Computed values

## TiAgGa2 (No. 119)
PET-OMat-S (machine-learned potential) results
average volume per atom: 16.8 Å³/atom

## face-centered cubic Pt
EAM (force field) results
average volume per atom: 15.1 Å³/atom
measured: volume = 15.09 Å³/atom (diffraction)

## AlB2N2P (No. 119), ε_biax = +2.4% in the (001) plane
GGA-PBEsol results
average volume per atom: 9.6 Å³/atom

## TiZr2N3 (No. 139)
MACE-MPA-0 (machine-learned potential) results
average volume per atom: 11.5 Å³/atom

## LaB6 (Pm-3m), at 2.5 GPa
PET-OMat-S (machine-learned potential) results
average volume per atom: 10.1 Å³/atom
measured: LaB6 (Pm-3m) at ambient pressure: volume = 10.26 Å³/atom (diffraction)

## TiNb2N3 (No. 187)
r2SCAN meta-GGA results
average volume per atom: 10.5 Å³/atom

## rock-salt CaO (No. 225), at a pressure of 20 GPa
PET-MAD-S 1.6 (machine-learned potential) results
average volume per atom: 12.0 Å³/atom
measured: CaO (Fm-3m) at ambient pressure: volume = 13.92 Å³/atom (298 K, diffraction)

## RhAgCu2 (No. 123)
MACE-MPA-0 (machine-learned potential) results
average volume per atom: 14.1 Å³/atom

## GaAlN2 (No. 156), ε_biax = +2% in the (0001) plane
GGA-PBEsol results
average volume per atom: 11.2 Å³/atom

## 2H-SnS2
PBE+D3 results
average volume per atom: 23.6 Å³/atom

## TiCuAl (No. 107)
r2SCAN meta-GGA results
average volume per atom: 14.3 Å³/atom

## Cu (No. 225)
MS2 results
average volume per atom: 11.1 Å³/atom
measured: volume = 11.60 Å³/atom (diffraction)